compound; space group; system; functional; cell volume per atom [Å^3/atom]; lab value
Zn3SSeTe; P3m1; -1.5% (11-20) biaxial strain; PBE; 23.8; -
TiAl3N4; Pm-3m; -; PBE; 8.9; -
In2SbAs; P-4m2; at 2 GPa; PBE; 31.6; -
ZrTiSe4; I-4m2; +1.5% uniaxial strain parallel to [100]; PBEsol; 23.7; unstrained ZrTiSe4 (P2/m): volume = 23.13 Å³/atom (diffraction)